Ag₂AlGaO₄ (I4̄) by HSE06 → formation energy from the elements -1.61 eV atom⁻¹
MgZr2O5 (Cmcm) by r²SCAN+D3(BJ)-ATM → calculated electronic band gap 4.92 eV
NaLiMgSe2 (P3m1), on the lattice of NaLiMgS2 by HSE06 → calculated electronic band gap 3.64 eV
BiLu₂Te (C2/m) by HSE06 → electronic density of states near the Fermi level (within about 0.4 eV) 0.363 states/eV per atom
SnGeSeTe (P4mm) by MACE-MPA-0 (machine-learned potential) → V/N 28.6 Å³ per atom
spinel silicon nitride by HSE06 → calculated electronic band gap 4.76 eV; vs lab value: band gap 4.8 eV (c (cubic))
LiMgN (P4₂/mmc) by DD-PBE0 → calculated electronic band gap 1.84 eV; vs lab value: LiMgN (alloy, Fm-3m): band gap 3.3 eV
BaPtSn (P-6m2) by r2SCAN → electronic density of states near the Fermi level (within about 0.4 eV) 0.797 states/eV per atom
AlGa₂In₂N₅ (I4̄m2) by PBEsol (remark: doubtful) → static k value 11.7
CdInLa₂ (P4/mmm) by RPA@r²SCAN → formation energy from the elements -0.42 eV atom⁻¹
Mo2Si (I4/mcm) by PBEsol → electronic density of states near the Fermi level (within about 0.4 eV) 0.732 states/eV per atom, largest normal-mode wavenumber at the simulation cell's Brillouin-zone center 482.7 cm⁻¹
spinel zinc gallate by HSE06 → calculated electronic band gap 4.35 eV
Mg2LiCuV2O8 (Amm2) by r2SCAN → density 3.821 g/cm³, mean distance to the closest neighbouring atom 1.799 Å, length of lattice vector a 6.231 Å, cell parameter along the b axis 5.660 Å, cell length c 8.601 Å, mean interatomic distance between copper and its 4 nearest neighbouring atoms 2.043 Å
In2Ga3N5 (R3m) by HSE06 → calculated min. direct gap 1.291 eV, directionally averaged hole effective mass (harmonic mean) 0.419 m_0; vs lab value: In2Ga3N5 (alloy, P63mc): band gap 2.05 eV (film, optical transmission)
Bi₂CdSr₂ (Cmc2₁) by HSE06 → calculated min. direct gap 0.457 eV
Ni6Ga4AlTl (I4/mmm) by r2SCAN → lowest optical phonon frequency at Γ (imaginary shown as negative) 56.27 cm⁻¹
Sc3Hf2AlRh6 (Immm), -1.2% biaxial strain in the (010) plane by PBEsol (remark: without LO-TO splitting) → top zone-centre optical mode 279 cm⁻¹
SnWSe2Te2 (P3m1) by rVV10 → V/N 27.0 Å³ per atom
SSeZn₂ (P4̄m2) by HSE06 → calculated min. direct gap 2.681 eV
Al₄AsIn₂P₅ (P3m1) by PBEsol (remark: without LO-TO splitting) → top zone-centre optical mode 456 cm⁻¹
platinum(II) sulfide (PtS) (P4₂/mmc), under uniaxial strain of -1% in the [100] direction by PBEsol (remark: without LO-TO splitting) → top zone-centre optical mode 479 cm⁻¹
AsBaGa (P3m1) by MS2 → V/N 28.3 Å³ per atom
N₃NbZr₂ (P3̄m1) by r2SCAN → length of lattice vector a 3.208 Å, cell length c 7.801 Å, density 7.580 g/cm³, mean distance to the closest neighbouring atom 2.255 Å
BeCd₂Hg₃Te₆ (P3m1) by PBEsol → V/N 32.3 Å³ per atom
KLiNb₂O₆ (R3m) by r2SCAN → calculated min. direct gap 3.031 eV
smithsonite (zinc carbonate) (R3̄c), (112̄0) in-plane biaxial strain of -2% by r2SCAN → lowest optical phonon frequency at Γ (imaginary shown as negative) 147.6 cm⁻¹, directionally averaged lattice thermal conductivity κL at 300 K 6.396 W m⁻¹ K⁻¹, phonon thermal conductivity perpendicular to the c-axis at 300 K 6.324 W m⁻¹ K⁻¹, lattice thermal conductivity parallel to c (300 K) 6.539 W m⁻¹ K⁻¹, isotropic average of the lattice thermal conductivity tensor at 300 K in the absence of isotopic disorder 6.507 W m⁻¹ K⁻¹; vs lab value: ZnCO3 (R-3c): thermal conductivity 3.47 W/(m K) (polycrystal, 308 K, Birch-type apparatus on machined disks); unstrained ZnCO3 (R-3c): thermal conductivity 3.43 W/(m K) (polycrystal, 97% dense, 308 K, steady state); unstrained ZnCO3 (smithsonite, R-3c): thermal conductivity 2.56 W/(m K) (298 K)
Al₃GaO₁₂Y₄ (P1̄) by PBEsol → formation energy from the elements -3.27 eV atom⁻¹
Al₃PdTi₂ (R3̄m) by r²SCAN+D3(BJ) → electronic density of states near the Fermi level (within about 0.2 eV) 0.483 states/eV per atom, spin polarization ratio near the Fermi energy -10.06 %, largest on-site spin moment 0.967 μB
Cu₂Mg₃Zn (Cmmm), keeping the Mg₃Au₂Zn lattice by r2SCAN → mean distance to the closest neighbouring atom 2.801 Å, avg. NN distance at the Cu site (14 neighbors) 3.011 Å
BeS₄Zn₃ (P4̄3m) by r2SCAN → directionally averaged hole effective mass (harmonic mean) 0.479 m_0
AsMg₄N₆P (Cm) by RS-DDH → calculated electronic band gap 5.13 eV
YSc2InN (P4/mmm), +1.5% uniaxial strain along [110], other dimensions held by r2SCAN → lowest optical phonon frequency at Γ (imaginary shown as negative) 110.6 cm⁻¹